DFT results

DFT-LDA run on ordered Si0.5Ge2.5Sb4 (space group Pm) finished: cell volume per atom = 29.6 A^3/atom
GFN1-xTB (tight binding) run on PbSi5N8 (space group R-3m) finished: calculated E_g = 1.76 eV
r2SCAN meta-GGA run on BaHfS3 (space group P3m1) finished: conduction-band effective mass = 0.91 m_0
DFT (PBE) run on TiNb5 (space group P2/m) finished: cell volume per atom = 18.0 A^3/atom
PET-MAD-S 1.6 (machine-learned potential) run on La2NP (space group R-3m), -4.5% biaxial strain in the (0001) plane, other dimensions held finished: strain energy per atom = 67.34 meV atom⁻¹, ⟨σ_∥⟩ (tension positive) = -12.12 GPa
PW91 run on Rh3Te8 (space group R-3), -2.25% [1-100] uniaxial strain finished: calculated E_g = 0.00 eV
DFT (PBEsol) run on CsGaF4 (space group I-4m2) (remark: doubtful) finished: lattice constant a = 7.734 angstrom, c lattice constant = 3.948 angstrom, average nearest-neighbor distance ⟨d_NN⟩ = 1.997 angstrom
r2SCAN meta-GGA run on NiIn2S4 (space group Fd-3m) finished: magnetic moment = 0.29 μB/atom
SevenNet-l3i5 (machine-learned potential) run on SrZn2Ge2 (space group I4/mmm), -1% [100] uniaxial strain finished: strain energy per atom = 0.317 meV atom⁻¹, uniaxial stress (+ tensile, − compressive) = -0.484 GPa
DFT (PBE) run on WMo3N2 (space group Cm) finished: cell volume per atom = 12.2 A^3/atom
r2SCAN meta-GGA run on Co2Ni3Si10 (space group I4/mmm), (001) in-plane biaxial strain of -2.25% finished: average DOS within approximately ±0.4 eV of the Fermi level = 0.146 states/eV per atom
DFT (PBE) run on tetragonal ZrO2, (110) in-plane biaxial strain of -0.75% finished: cell volume per atom = 11.4 A^3/atom [measured: unstrained ZrO2 (P42/nmc): volume = 11.16 Å³/atom (diffraction)]